Ba2TiMoO6 in P4/mmm (uniaxially strained by -2.4% along [110]) was studied in PET-MAD-S 1.6 (machine-learned potential), where its energy relative to the unstrained cell equals 6.459 meV/atom and its uniaxial stress, positive in tension equals -6.703 GPa.
A 2D slab of Sn2GeCdO4 (cell parameters taken from Sn2GeZnO4) was studied in DFT (r2SCAN) (remark: without LO-TO splitting), where its highest zone-center phonon equals 564 cm⁻¹.
Within DFT (r2SCAN), ZrTiVN3 in P3m1 (-1.6% uniaxial strain along [1-100]) is found to have a mean transverse strain of 0.425 %.
Within DFT (PBE), pre-perovskite PbTiO3 in I4/m (-1.5% biaxial strain in the (110) plane) is found to have a lattice constant c of 3.737 Å, a density of 6.704 g/cm³, a mean distance to the nearest neighbour of 1.924 Å, a shortest distance from Ti to its first shell of neighbours of 1.772 Å, a longest distance from Ti to its first shell of neighbours of 1.943 Å and a strain normal to the (110) plane of 1.231 %. Experimentally, unstrained PbTiO3 (macedonite, tetragonal perovskite, P4mm) has a density of 7.82 g/cm³. Experimentally, unstrained PbTiO3 (I4/m) has a = 12.385, c = 3.82 Å (293 K, diffraction).
Within PBE+D3, ordered Ga0.75Al0.25P0.75As0.25 in Cm (biaxial ε_∥ = +3%, (001) plane) is found to have a volume of 22 Å³ per atom.
KLaTi2O6 in Pmm2 was studied in DFT (LDA), where its calculated smallest direct gap equals 1.989 eV.
Within revPBE, Fe2CoZn in P4/mmm is found to have a density of states within about 0.2 eV of the Fermi level of 0.544 states/eV per atom, a mean Fermi velocity of 3.518 10⁵ m/s, a spin polarisation near the Fermi level of -59.02 % and a largest spin moment on one atom of 2.571 μB.
Within DFT (PBEsol), ThCr2Si2-type ScCo2Si2 is found to have a resistivity times mean free path, ρλ (along c) of 10.12 10⁻¹⁶ Ω m².
Within DFT (PBEsol), SnSiGe2 in P-4m2 (+1.2% uniaxial strain along [001]) is found to have an energy relative to the unstrained cell of 0.701 meV/atom and a uniaxial stress, positive in tension of 0.720 GPa.
Within DFT (PBEsol), KLi4NbO5 in P-1 is found to have a longest distance from Li to its first shell of neighbours of 2.157 Å.
Within DFT (PBE), orthorhombic zinc germanium nitride in Pna2_1 (biaxial ε_∥ = +1%, (001) plane) is found to have a longest distance from N to its first shell of neighbours of 2.084 Å and a strain normal to the (001) plane of -0.478 %.
Within DFT (r2SCAN), Al4PAs3 in P-43m (+2% uniaxial strain along [001], other dimensions held) is found to have an energy relative to the unstrained cell of 3.291 meV/atom and a uniaxial stress, positive in tension of 2.404 GPa.
Within DFT (PBEsol), zinc-blende ZnSe (ε_biax = +2% in the (001) plane, all other strains zero) (remark: doubtful) is found to have a mean electronic relative permittivity of 7.580 and a long-wavelength refractive index (mean over directions) of 2.753. Experimentally, unstrained ZnSe (F-43m) has an electronic permittivity of 5.7 and a refractive index of 2.4 (mean value).
Within DFT (r2SCAN), MoCo9 in P-6m2 is found to have a volume of 11 Å³ per atom.
Within DFT (PBEsol), gamma-titanium aluminide (6 GPa) is found to have a lattice constant a of 2.755 Å, a lattice constant c of 3.969 Å, a density of 4.126 g/cm³, a mean distance to the nearest neighbour of 2.755 Å, a shortest distance from Ti to its first shell of neighbours of 2.755 Å and a longest distance from Ti to its first shell of neighbours of 2.781 Å. When TiAl (L1_0, P4/mmm) at ambient pressure is measured, the density is 3.89 g/cm³. When TiAl (tetragonal P4/mmm) is measured, a = 2.826, c = 4.074 Å (phase in multiphase Dy-doped Ti-Al alloy, XRD Rietveld refinement).
Within PET-OMat-S (machine-learned potential), ZnHgSeTe in R3m (remark: without LO-TO splitting) is found to have a highest zone-center phonon of 162 cm⁻¹.
Within PBE+D3(BJ), CuAsPCl in P3m1 is found to have a density of 4.671 g/cm³, a mean distance to the nearest neighbour of 2.461 Å, a lattice constant a of 3.559 Å, a lattice constant c of 6.641 Å and a mean distance from the As site to its 4 nearest neighbours of 2.527 Å.
Li3Bi in Fm-3m (at 2 GPa) was studied in HSE06+D3(BJ), where its calculated smallest direct gap equals 2.056 eV.
Within DFT (PBEsol), Zr2FeCu3 in R-3m (remark: doubtful) is found to have a density of states within about 0.2 eV of the Fermi level of 0.888 states/eV per atom.
PdCd3 in Pm-3m was studied in r2SCAN+rVV10 (remark: doubtful), where its mean Fermi velocity equals 12.82 10⁵ m/s.
Cd4SiS6 in Cc was studied in HSE06@PBE, where its calculated smallest direct gap equals 2.519 eV. In experiments on it, the band gap is 2.75 eV (monoclinic).
Within GW (G₀W₀@PBE), MgCdPI in P3m1 is found to have a calculated band gap of 1.1 eV.
Within PBE+D3, BaFI in F-43m (remark: doubtful) is found to have a lowest optical phonon at the zone centre (negative if imaginary) of -65.16 cm⁻¹.
PbBi2V2O9 in Cmc2_1 was studied in DFT (r2SCAN), where its largest spin moment on one atom equals 0.000 μB.
Within DFT (r2SCAN), LiLa2FeO6 in R-3 (-2.4% biaxial strain in the (0001) plane) is found to have an electron effective mass of 1.37 electron masses.
Pb3Si3CGe5 in P3m1 was studied in PET-OMat-S (machine-learned potential), where its formation energy equals 0.4 eV per atom.
Cu4TiS4 in I-42m (biaxial ε_∥ = -1.5%, (001) plane) was studied in DFT (PBEsol), where its strain normal to the (001) plane equals 1.692 %.
Ga2AlSb3 in P3m1 was studied in DFT (r2SCAN), where its elastic Debye temperature equals 276.0 K.
ordered Mg0.5Zn0.5S0.5Se0.5 in P3m1 was studied in DFT (LDA), where its hole mass (harmonic mean over directions) equals 0.385 m_e.
C54 titanium disilicide in Fddd (uniaxially strained by -1.2% along [010]) was studied in DFT (PBE), where its energy relative to the unstrained cell equals 2.082 meV/atom and its uniaxial stress, positive in tension equals -3.824 GPa.
Within HSE06@PBE, InGaAl2N4 in Pm (+4.5% shear strain between [001] and [010]) is found to have a calculated smallest direct gap of 2.703 eV.
NaCl-type lithium hydride (biaxial ε_∥ = +2%, (001) plane) was studied in AM05, where its energy relative to the unstrained cell equals 1.838 meV/atom and its mean in-plane stress, positive in tension equals 1.742 GPa.